DFT results

formula  space group  case  functional  remark  cell volume per atom [Å³ per atom]  experiment
α-N  Pa-3  -  HSE06+D3  doubtful: two programs disagree under rev-vdW-DF2  21.3  -
C12H10O2  P21/c  -  HSE06+D3  -  10.1  volume = 10.25 Å³/atom (150 K, diffraction)
NiPdRu2SiGe3  P1  P1 ordering, 17% unlike pairs  PET-OMat-S (machine-learned potential)  -  14.7  -
CuNiAl12  R-3  -1% uniaxial strain along [11-20]  DFT (r2SCAN)  -  14.9  -